{"compound": "Cu2FeI4", "space_group": "#121", "system": "temperature: 300", "method": "Boltzmann equation in the hybrid HSE06", "remark": "without scattering by spins", "orientationally averaged κph at T = 300 K from the BTE with HSE06 force constants [W/m-K]": 1.66, "phonon thermal conductivity κph in the direction where it is lowest, from the Boltzmann equation with HSE06 at 300 K [W/m-K]": 1.59, "ratio of maximum to minimum directional lattice thermal conductivity at 300 K from the Boltzmann transport equation with HSE06": 1.13}
{"compound": "scheelite strontium tungstate", "space_group": "#88", "system": "temperature: 300", "method": "Boltzmann equation in the hybrid HSE06", "orientationally averaged κph at T = 300 K from the BTE with HSE06 force constants [W/m-K]": 2.57, "phonon thermal conductivity κph in the direction where it is lowest, from the Boltzmann equation with HSE06 at 300 K [W/m-K]": 2.51, "ratio of maximum to minimum directional lattice thermal conductivity at 300 K from the Boltzmann transport equation with HSE06": 1.03, "mean ratio of phonon linewidth to phonon frequency at 300 K from the Boltzmann equation with HSE06 force constants [%]": 2.43, "coherence fraction κC/κL at 300 K (HSE06, BTE) [%]": 9.68, "lab value": "thermal conductivity 3 W/(m K) (single crystal, 298 K)"}
{"compound": "brannerite-type magnesium metavanadate", "space_group": "#12", "system": "temperature: 300", "method": "Boltzmann equation in the hybrid HSE06", "remark": "relaxed again to an a axis 7% longer than its try's", "orientationally averaged κph at T = 300 K from the BTE with HSE06 force constants [W/m-K]": 2.62, "phonon thermal conductivity κph in the direction where it is lowest, from the Boltzmann equation with HSE06 at 300 K [W/m-K]": 1.53, "ratio of maximum to minimum directional lattice thermal conductivity at 300 K from the Boltzmann transport equation with HSE06": 2.42, "mean ratio of phonon linewidth to phonon frequency at 300 K from the Boltzmann equation with HSE06 force constants [%]": 6.80, "coherence fraction κC/κL at 300 K (HSE06, BTE) [%]": 20.00}
{"compound": "Y2O2Se (yttrium oxyselenide)", "space_group": "#164", "system": "temperature: 300", "method": "Boltzmann equation in the hybrid HSE06", "orientationally averaged κph at T = 300 K from the BTE with HSE06 force constants [W/m-K]": 14.12, "phonon thermal conductivity κph in the direction where it is lowest, from the Boltzmann equation with HSE06 at 300 K [W/m-K]": 12.87, "ratio of maximum to minimum directional lattice thermal conductivity at 300 K from the Boltzmann transport equation with HSE06": 1.15, "mean ratio of phonon linewidth to phonon frequency at 300 K from the Boltzmann equation with HSE06 force constants [%]": 1.22, "coherence fraction κC/κL at 300 K (HSE06, BTE) [%]": 0.95}
{"compound": "Ga4GeSb2Te", "space_group": "I-4", "system": "temperature: 300, grain: 20", "method": "Boltzmann equation in the hybrid HSE06", "orientationally averaged κph at T = 300 K from the BTE with HSE06 force constants [W/m-K]": 12.99, "phonon thermal conductivity κph in the direction where it is lowest, from the Boltzmann equation with HSE06 at 300 K [W/m-K]": 11.84, "ratio of maximum to minimum directional lattice thermal conductivity at 300 K from the Boltzmann transport equation with HSE06": 1.15, "mean ratio of phonon linewidth to phonon frequency at 300 K from the Boltzmann equation with HSE06 force constants [%]": 0.73, "coherence fraction κC/κL at 300 K (HSE06, BTE) [%]": 0.63, "HSE06 mean lattice thermal conductivity κ_lat at 300 K including boundary scattering in 20 nm grains [W/m-K]": 2.68}
{"compound": "Cs2Se4ZnZr", "space_group": "#70", "system": "temperature: 300", "method": "Boltzmann equation in the hybrid HSE06", "orientationally averaged κph at T = 300 K from the BTE with HSE06 force constants [W/m-K]": 0.458, "phonon thermal conductivity κph in the direction where it is lowest, from the Boltzmann equation with HSE06 at 300 K [W/m-K]": 0.16, "ratio of maximum to minimum directional lattice thermal conductivity at 300 K from the Boltzmann transport equation with HSE06": 6.23, "mean ratio of phonon linewidth to phonon frequency at 300 K from the Boltzmann equation with HSE06 force constants [%]": 6.97, "coherence fraction κC/κL at 300 K (HSE06, BTE) [%]": 20.42}
{"compound": "LuO9Ta3", "space_group": "#11", "system": "temperature: 300", "method": "Boltzmann equation in the hybrid HSE06", "orientationally averaged κph at T = 300 K from the BTE with HSE06 force constants [W/m-K]": 5.02, "phonon thermal conductivity κph in the direction where it is lowest, from the Boltzmann equation with HSE06 at 300 K [W/m-K]": 4.04, "ratio of maximum to minimum directional lattice thermal conductivity at 300 K from the Boltzmann transport equation with HSE06": 1.69, "mean ratio of phonon linewidth to phonon frequency at 300 K from the Boltzmann equation with HSE06 force constants [%]": 2.40, "coherence fraction κC/κL at 300 K (HSE06, BTE) [%]": 12.00}
{"compound": "O6Se2Ti", "space_group": "#14", "system": "temperature: 300, grain: 50", "method": "Boltzmann equation in the hybrid HSE06", "orientationally averaged κph at T = 300 K from the BTE with HSE06 force constants [W/m-K]": 2.64, "phonon thermal conductivity κph in the direction where it is lowest, from the Boltzmann equation with HSE06 at 300 K [W/m-K]": 2.19, "ratio of maximum to minimum directional lattice thermal conductivity at 300 K from the Boltzmann transport equation with HSE06": 1.49, "mean ratio of phonon linewidth to phonon frequency at 300 K from the Boltzmann equation with HSE06 force constants [%]": 3.06, "coherence fraction κC/κL at 300 K (HSE06, BTE) [%]": 14.80, "HSE06 mean lattice thermal conductivity κ_lat at 300 K including boundary scattering in 50 nm grains [W/m-K]": 2}
{"compound": "NaMgSb", "space_group": "P4/nmm", "system": "temperature: 300", "method": "Boltzmann equation in the hybrid HSE06", "orientationally averaged κph at T = 300 K from the BTE with HSE06 force constants [W/m-K]": 2.25, "phonon thermal conductivity κph in the direction where it is lowest, from the Boltzmann equation with HSE06 at 300 K [W/m-K]": 1.51, "ratio of maximum to minimum directional lattice thermal conductivity at 300 K from the Boltzmann transport equation with HSE06": 1.73, "mean ratio of phonon linewidth to phonon frequency at 300 K from the Boltzmann equation with HSE06 force constants [%]": 3.92, "coherence fraction κC/κL at 300 K (HSE06, BTE) [%]": 4.23}
{"compound": "SrMgFe(PO4)2", "space_group": "P-1", "system": "temperature: 300", "method": "Boltzmann equation in the hybrid HSE06", "remark": "without scattering by spins", "orientationally averaged κph at T = 300 K from the BTE with HSE06 force constants [W/m-K]": 1.11, "phonon thermal conductivity κph in the direction where it is lowest, from the Boltzmann equation with HSE06 at 300 K [W/m-K]": 0.88, "ratio of maximum to minimum directional lattice thermal conductivity at 300 K from the Boltzmann transport equation with HSE06": 1.43}
{"compound": "chalcopyrite ZGP", "system": "temperature: 300", "method": "Boltzmann equation in the hybrid HSE06", "orientationally averaged κph at T = 300 K from the BTE with HSE06 force constants [W/m-K]": 40.89, "phonon thermal conductivity κph in the direction where it is lowest, from the Boltzmann equation with HSE06 at 300 K [W/m-K]": 40.29, "ratio of maximum to minimum directional lattice thermal conductivity at 300 K from the Boltzmann transport equation with HSE06": 1.04, "mean ratio of phonon linewidth to phonon frequency at 300 K from the Boltzmann equation with HSE06 force constants [%]": 0.73, "coherence fraction κC/κL at 300 K (HSE06, BTE) [%]": 0.45, "lab value": "thermal conductivity 0.35 W/(cm K) (chalcopyrite, single crystal)"}
{"compound": "ordered Mg0.5Hg0.5S", "space_group": "#115", "system": "temperature: 300", "method": "Boltzmann equation in the hybrid HSE06", "orientationally averaged κph at T = 300 K from the BTE with HSE06 force constants [W/m-K]": 3.49, "phonon thermal conductivity κph in the direction where it is lowest, from the Boltzmann equation with HSE06 at 300 K [W/m-K]": 2.25, "ratio of maximum to minimum directional lattice thermal conductivity at 300 K from the Boltzmann transport equation with HSE06": 1.83, "mean ratio of phonon linewidth to phonon frequency at 300 K from the Boltzmann equation with HSE06 force constants [%]": 3.20, "coherence fraction κC/κL at 300 K (HSE06, BTE) [%]": 3.00}
{"compound": "Ag2GeO3 (silver metagermanate)", "space_group": "#19", "system": "temperature: 300", "method": "Boltzmann equation in the hybrid HSE06", "orientationally averaged κph at T = 300 K from the BTE with HSE06 force constants [W/m-K]": 1.16, "phonon thermal conductivity κph in the direction where it is lowest, from the Boltzmann equation with HSE06 at 300 K [W/m-K]": 0.91, "ratio of maximum to minimum directional lattice thermal conductivity at 300 K from the Boltzmann transport equation with HSE06": 1.51, "mean ratio of phonon linewidth to phonon frequency at 300 K from the Boltzmann equation with HSE06 force constants [%]": 4.87, "coherence fraction κC/κL at 300 K (HSE06, BTE) [%]": 32.45}
{"compound": "pyrochlore lanthanum stannate", "system": "temperature: 300, grain: 20", "method": "Boltzmann equation in the hybrid HSE06", "orientationally averaged κph at T = 300 K from the BTE with HSE06 force constants [W/m-K]": 6.55, "phonon thermal conductivity κph in the direction where it is lowest, from the Boltzmann equation with HSE06 at 300 K [W/m-K]": 6.55, "ratio of maximum to minimum directional lattice thermal conductivity at 300 K from the Boltzmann transport equation with HSE06": 1.00, "mean ratio of phonon linewidth to phonon frequency at 300 K from the Boltzmann equation with HSE06 force constants [%]": 2.35, "coherence fraction κC/κL at 300 K (HSE06, BTE) [%]": 6.91, "HSE06 mean lattice thermal conductivity κ_lat at 300 K including boundary scattering in 20 nm grains [W/m-K]": 2.2}
{"compound": "GaLa3O6", "space_group": "#36", "system": "temperature: 300", "method": "Boltzmann equation in the hybrid HSE06", "orientationally averaged κph at T = 300 K from the BTE with HSE06 force constants [W/m-K]": 2.73, "phonon thermal conductivity κph in the direction where it is lowest, from the Boltzmann equation with HSE06 at 300 K [W/m-K]": 2.04, "ratio of maximum to minimum directional lattice thermal conductivity at 300 K from the Boltzmann transport equation with HSE06": 1.74, "mean ratio of phonon linewidth to phonon frequency at 300 K from the Boltzmann equation with HSE06 force constants [%]": 2.80, "coherence fraction κC/κL at 300 K (HSE06, BTE) [%]": 14.01}
{"compound": "K3Cu3As2", "space_group": "R-3m", "system": "temperature: 300", "method": "Boltzmann equation in the hybrid HSE06", "orientationally averaged κph at T = 300 K from the BTE with HSE06 force constants [W/m-K]": 0.82, "phonon thermal conductivity κph in the direction where it is lowest, from the Boltzmann equation with HSE06 at 300 K [W/m-K]": 0.74, "ratio of maximum to minimum directional lattice thermal conductivity at 300 K from the Boltzmann transport equation with HSE06": 1.15, "mean ratio of phonon linewidth to phonon frequency at 300 K from the Boltzmann equation with HSE06 force constants [%]": 4.80, "coherence fraction κC/κL at 300 K (HSE06, BTE) [%]": 17.74}
{"compound": "BeK4P2", "space_group": "#166", "system": "temperature: 300", "method": "Boltzmann equation in the hybrid HSE06+D3", "orientationally averaged κph at T = 300 K from the BTE with HSE06 force constants [W/m-K]": 2.07, "phonon thermal conductivity κph in the direction where it is lowest, from the Boltzmann equation with HSE06 at 300 K [W/m-K]": 1.85, "ratio of maximum to minimum directional lattice thermal conductivity at 300 K from the Boltzmann transport equation with HSE06": 1.18, "mean ratio of phonon linewidth to phonon frequency at 300 K from the Boltzmann equation with HSE06 force constants [%]": 3.59, "coherence fraction κC/κL at 300 K (HSE06, BTE) [%]": 7.86}
{"compound": "rhombohedral LaAlO3", "space_group": "R-3c", "system": "temperature: 300", "method": "Boltzmann equation in the hybrid HSE06", "orientationally averaged κph at T = 300 K from the BTE with HSE06 force constants [W/m-K]": 8.96, "phonon thermal conductivity κph in the direction where it is lowest, from the Boltzmann equation with HSE06 at 300 K [W/m-K]": 8.07, "ratio of maximum to minimum directional lattice thermal conductivity at 300 K from the Boltzmann transport equation with HSE06": 1.33, "mean ratio of phonon linewidth to phonon frequency at 300 K from the Boltzmann equation with HSE06 force constants [%]": 2.20, "coherence fraction κC/κL at 300 K (HSE06, BTE) [%]": 8.00, "lab value": "thermal conductivity 11.5 W/(m K) (295 K, dc heated bar)"}
{"compound": "orthorhombic perovskite calcium hafnate", "system": "temperature: 300", "method": "Boltzmann equation in the hybrid HSE06", "orientationally averaged κph at T = 300 K from the BTE with HSE06 force constants [W/m-K]": 4.78, "phonon thermal conductivity κph in the direction where it is lowest, from the Boltzmann equation with HSE06 at 300 K [W/m-K]": 4.30, "ratio of maximum to minimum directional lattice thermal conductivity at 300 K from the Boltzmann transport equation with HSE06": 1.20, "mean ratio of phonon linewidth to phonon frequency at 300 K from the Boltzmann equation with HSE06 force constants [%]": 2.41, "coherence fraction κC/κL at 300 K (HSE06, BTE) [%]": 10.39}
{"compound": "zinc gallate spinel", "system": "temperature: 300", "method": "Boltzmann equation in the hybrid HSE06", "orientationally averaged κph at T = 300 K from the BTE with HSE06 force constants [W/m-K]": 23.32, "phonon thermal conductivity κph in the direction where it is lowest, from the Boltzmann equation with HSE06 at 300 K [W/m-K]": 23.32, "ratio of maximum to minimum directional lattice thermal conductivity at 300 K from the Boltzmann transport equation with HSE06": 1.00, "mean ratio of phonon linewidth to phonon frequency at 300 K from the Boltzmann equation with HSE06 force constants [%]": 1.59, "coherence fraction κC/κL at 300 K (HSE06, BTE) [%]": 3.15, "lab value": "thermal conductivity 19.46 W/(m K) (polycrystal, 295 K)"}
{"compound": "Cu2SSe2Sn", "space_group": "#36", "system": "temperature: 300", "method": "Boltzmann equation in the hybrid HSE06", "orientationally averaged κph at T = 300 K from the BTE with HSE06 force constants [W/m-K]": 5.10, "phonon thermal conductivity κph in the direction where it is lowest, from the Boltzmann equation with HSE06 at 300 K [W/m-K]": 4.73, "ratio of maximum to minimum directional lattice thermal conductivity at 300 K from the Boltzmann transport equation with HSE06": 1.20, "mean ratio of phonon linewidth to phonon frequency at 300 K from the Boltzmann equation with HSE06 force constants [%]": 3.95, "coherence fraction κC/κL at 300 K (HSE06, BTE) [%]": 2.34}
{"compound": "HfS3 (hafnium trisulfide)", "space_group": "#11", "system": "temperature: 300", "method": "Boltzmann equation in the hybrid HSE06+D3", "orientationally averaged κph at T = 300 K from the BTE with HSE06 force constants [W/m-K]": 13.96, "phonon thermal conductivity κph in the direction where it is lowest, from the Boltzmann equation with HSE06 at 300 K [W/m-K]": 2.28, "ratio of maximum to minimum directional lattice thermal conductivity at 300 K from the Boltzmann transport equation with HSE06": 11.51, "mean ratio of phonon linewidth to phonon frequency at 300 K from the Boltzmann equation with HSE06 force constants [%]": 0.92, "coherence fraction κC/κL at 300 K (HSE06, BTE) [%]": 0.64}
{"compound": "Mg2S4TeZn3", "space_group": "#119", "system": "temperature: 300", "method": "Boltzmann equation in the hybrid HSE06", "orientationally averaged κph at T = 300 K from the BTE with HSE06 force constants [W/m-K]": 7.75, "phonon thermal conductivity κph in the direction where it is lowest, from the Boltzmann equation with HSE06 at 300 K [W/m-K]": 3.69, "ratio of maximum to minimum directional lattice thermal conductivity at 300 K from the Boltzmann transport equation with HSE06": 2.65, "mean ratio of phonon linewidth to phonon frequency at 300 K from the Boltzmann equation with HSE06 force constants [%]": 1.56}
{"compound": "GaAl2P3", "space_group": "Imm2", "system": "temperature: 300, grain: 20", "method": "Boltzmann equation in the hybrid HSE06", "orientationally averaged κph at T = 300 K from the BTE with HSE06 force constants [W/m-K]": 46.22, "phonon thermal conductivity κph in the direction where it is lowest, from the Boltzmann equation with HSE06 at 300 K [W/m-K]": 40.73, "ratio of maximum to minimum directional lattice thermal conductivity at 300 K from the Boltzmann transport equation with HSE06": 1.36, "mean ratio of phonon linewidth to phonon frequency at 300 K from the Boltzmann equation with HSE06 force constants [%]": 0.41, "coherence fraction κC/κL at 300 K (HSE06, BTE) [%]": 0.21, "HSE06 mean lattice thermal conductivity κ_lat at 300 K including boundary scattering in 20 nm grains [W/m-K]": 6.65}
{"compound": "H2O5V2", "space_group": "#12", "system": "temperature: 300", "method": "Boltzmann equation in the hybrid HSE06+D3", "remark": "without scattering by spins", "orientationally averaged κph at T = 300 K from the BTE with HSE06 force constants [W/m-K]": 8.45, "phonon thermal conductivity κph in the direction where it is lowest, from the Boltzmann equation with HSE06 at 300 K [W/m-K]": 3.70, "ratio of maximum to minimum directional lattice thermal conductivity at 300 K from the Boltzmann transport equation with HSE06": 3.44}
{"compound": "Ba6YMn(BO3)6", "space_group": "P-1", "system": "temperature: 300", "method": "Boltzmann equation in the hybrid HSE06", "remark": "without scattering by spins", "orientationally averaged κph at T = 300 K from the BTE with HSE06 force constants [W/m-K]": 1.88, "phonon thermal conductivity κph in the direction where it is lowest, from the Boltzmann equation with HSE06 at 300 K [W/m-K]": 1.75, "ratio of maximum to minimum directional lattice thermal conductivity at 300 K from the Boltzmann transport equation with HSE06": 1.19}
{"compound": "KVO2(SeO4)·H2O", "space_group": "#14", "system": "temperature: 300", "method": "Boltzmann equation in the hybrid HSE06", "orientationally averaged κph at T = 300 K from the BTE with HSE06 force constants [W/m-K]": 1.20, "phonon thermal conductivity κph in the direction where it is lowest, from the Boltzmann equation with HSE06 at 300 K [W/m-K]": 0.96, "ratio of maximum to minimum directional lattice thermal conductivity at 300 K from the Boltzmann transport equation with HSE06": 1.50, "mean ratio of phonon linewidth to phonon frequency at 300 K from the Boltzmann equation with HSE06 force constants [%]": 8.00, "coherence fraction κC/κL at 300 K (HSE06, BTE) [%]": 43.00}
{"compound": "BaTa2O6 (barium metatantalate)", "space_group": "#63", "system": "temperature: 300", "method": "Boltzmann equation in the hybrid HSE06", "orientationally averaged κph at T = 300 K from the BTE with HSE06 force constants [W/m-K]": 2.65, "phonon thermal conductivity κph in the direction where it is lowest, from the Boltzmann equation with HSE06 at 300 K [W/m-K]": 1.40, "ratio of maximum to minimum directional lattice thermal conductivity at 300 K from the Boltzmann transport equation with HSE06": 3.59, "mean ratio of phonon linewidth to phonon frequency at 300 K from the Boltzmann equation with HSE06 force constants [%]": 3.74, "coherence fraction κC/κL at 300 K (HSE06, BTE) [%]": 29.27}
{"compound": "chalcopyrite cadmium germanium phosphide", "system": "temperature: 300", "method": "Boltzmann equation in the hybrid HSE06", "orientationally averaged κph at T = 300 K from the BTE with HSE06 force constants [W/m-K]": 15.52, "phonon thermal conductivity κph in the direction where it is lowest, from the Boltzmann equation with HSE06 at 300 K [W/m-K]": 15.50, "ratio of maximum to minimum directional lattice thermal conductivity at 300 K from the Boltzmann transport equation with HSE06": 1.00, "mean ratio of phonon linewidth to phonon frequency at 300 K from the Boltzmann equation with HSE06 force constants [%]": 0.70, "coherence fraction κC/κL at 300 K (HSE06, BTE) [%]": 1.00, "lab value": "thermal conductivity 11 W/(m K) (chalcopyrite, 300 K)"}
{"compound": "Hg2MgSe4Zn", "space_group": "#82", "system": "temperature: 300", "method": "Boltzmann equation in the hybrid HSE06", "orientationally averaged κph at T = 300 K from the BTE with HSE06 force constants [W/m-K]": 1.31, "phonon thermal conductivity κph in the direction where it is lowest, from the Boltzmann equation with HSE06 at 300 K [W/m-K]": 1.29, "ratio of maximum to minimum directional lattice thermal conductivity at 300 K from the Boltzmann transport equation with HSE06": 1.06, "mean ratio of phonon linewidth to phonon frequency at 300 K from the Boltzmann equation with HSE06 force constants [%]": 4.03}
{"compound": "AuOY3", "space_group": "#62", "system": "temperature: 300", "method": "Boltzmann equation in the hybrid HSE06", "remark": "without scattering by electrons; metallic, and in good metals electrons carry most of the heat; the lattice part leaves out scattering by electrons, so may be too high", "orientationally averaged κph at T = 300 K from the BTE with HSE06 force constants [W/m-K]": 2.98, "phonon thermal conductivity κph in the direction where it is lowest, from the Boltzmann equation with HSE06 at 300 K [W/m-K]": 2.65, "ratio of maximum to minimum directional lattice thermal conductivity at 300 K from the Boltzmann transport equation with HSE06": 1.25}
{"compound": "BaMg2O8P2", "space_group": "#148", "system": "temperature: 300", "method": "Boltzmann equation in the hybrid HSE06", "orientationally averaged κph at T = 300 K from the BTE with HSE06 force constants [W/m-K]": 3.50, "phonon thermal conductivity κph in the direction where it is lowest, from the Boltzmann equation with HSE06 at 300 K [W/m-K]": 1.74, "ratio of maximum to minimum directional lattice thermal conductivity at 300 K from the Boltzmann transport equation with HSE06": 2.52, "mean ratio of phonon linewidth to phonon frequency at 300 K from the Boltzmann equation with HSE06 force constants [%]": 2.21, "coherence fraction κC/κL at 300 K (HSE06, BTE) [%]": 9.59}